Simulation summary

orthorhombic CaSnO$_{3}$ (calcium tin oxide) in #63 by r2SCAN, at 300 K with vibrations => volume at 300 K with vibrations by r2SCAN 12.33 Å³ per atom; vs measured: CaSnO3 (Pm-3m): volume 10.97 Å³/atom (diffraction)
Cu3Mg2SbO6 in R-3c by r2SCAN, at 300 K with vibrations => volume at 300 K with vibrations by r2SCAN 11.98 Å³ per atom
monoclinic Li$_{6}$BeO$_{4}$ (lithium beryllium oxide) in #15 by r2SCAN, at 300 K with vibrations => volume at 300 K with vibrations by r2SCAN 8.12 Å³ per atom
hexagonal ErGaO$_{3}$ by r2SCAN, at 300 K with vibrations => volume at 300 K with vibrations by r2SCAN 12.11 Å³ per atom
Cs$_{2}$NaErF$_{6}$ double perovskite by r2SCAN, at 300 K with vibrations => volume at 300 K with vibrations by r2SCAN 18.69 Å³ per atom
monoclinic ScSbO$_{4}$ in #14 by r2SCAN, at 300 K with vibrations => volume at 300 K with vibrations by r2SCAN 11.92 Å³ per atom
sodalite-type Ca$_{4}$Al$_{6}$O$_{13}$ by r2SCAN, at 300 K with vibrations => volume at 300 K with vibrations by r2SCAN 14.89 Å³ per atom; vs measured: volume 15.12 Å³/atom (diffraction)
hexagonal UB$_{2}$ (uranium boride) in #191 by r2SCAN, at 300 K with vibrations => volume at 300 K with vibrations by r2SCAN 11.26 Å³ per atom; vs measured: volume 11.28 Å³/atom (diffraction)
calcium ferrite-type CaAl$_{2}$O$_{4}$ by r2SCAN, at 300 K with vibrations => volume at 300 K with vibrations by r2SCAN 9.53 Å³ per atom; vs measured: CaAl2O4 (P21/c): volume 12.73 Å³/atom (diffraction)
cubic MgGe$_{2}$Br$_{6}$ in #205 by r2SCAN, at 300 K with vibrations => volume at 300 K with vibrations by r2SCAN 34.73 Å³ per atom
trigonal CuBe$_{2}$AlO$_{4}$ (copper beryllium aluminum oxide) in #164 by r2SCAN, at 300 K with vibrations => volume at 300 K with vibrations by r2SCAN 8.41 Å³ per atom
orthorhombic intermetallic HfZrNbAl in #38 by r2SCAN, at 300 K with vibrations => volume at 300 K with vibrations by r2SCAN 19.70 Å³ per atom
tetragonal intermetallic DyYbMg$_{4}$Cd$_{2}$ in #115 by r2SCAN, at 300 K with vibrations => volume at 300 K with vibrations by r2SCAN 23.80 Å³ per atom
Cs2HgPdF6 in Fm-3m by r2SCAN, at 300 K with vibrations => volume at 300 K with vibrations by r2SCAN 18.28 Å³ per atom
tetragonal ZrGeO$_{4}$ in #141 by r2SCAN, at 300 K with vibrations => volume at 300 K with vibrations by r2SCAN 11.86 Å³ per atom; vs measured: ZrGeO4 (I41/a): volume 10.41 Å³/atom (diffraction)
hexagonal AlNbO$_{3}$ (aluminum niobium oxide) in #187 by r2SCAN, at 300 K with vibrations => volume at 300 K with vibrations by r2SCAN 10.24 Å³ per atom